DFT results

Formula, Space group, Theory, Calculated band-gap energy [eV], lab value
Ag2NbO3, P4/mmm, DFT (r2SCAN), 0.00, -
thallium(III) oxide, R-3, HSE06 with spin-orbit coupling, 0.15, "Tl2O3 (avicennite, Ia-3): band gap = 1.6 eV"
CoPtGa2O6, Ibca, r2SCAN+U, 1.31, -
ZnGa2HfS6, P1, r2SCAN+rVV10, 1.45, -
La(TeO2)(SO4), P-42_1m, r2SCAN+rVV10, 1.03, -
BiGa3O6, C2/m, r2SCAN+rVV10, 3.20, -
bismuth vanadate, C2/c, G0W0 with spin-orbit coupling, 3.21, -
YInHfTe5, Pm, r2SCAN+rVV10, 0.00, -
Ti2Co3IrIn2, P4/nmm, DFT (r2SCAN), 0.00, -
lithium titanium phosphate, R-3c, DFT (r2SCAN), 3.00, -
SbO2, Pna21, G0W0 with spin-orbit coupling, 3.92, "band gap = 3.26 eV (powder, UV-vis absorption at room temperature)"
PBrCl4, P4/nmm, hybrid DFT (HSE06), 3.38, -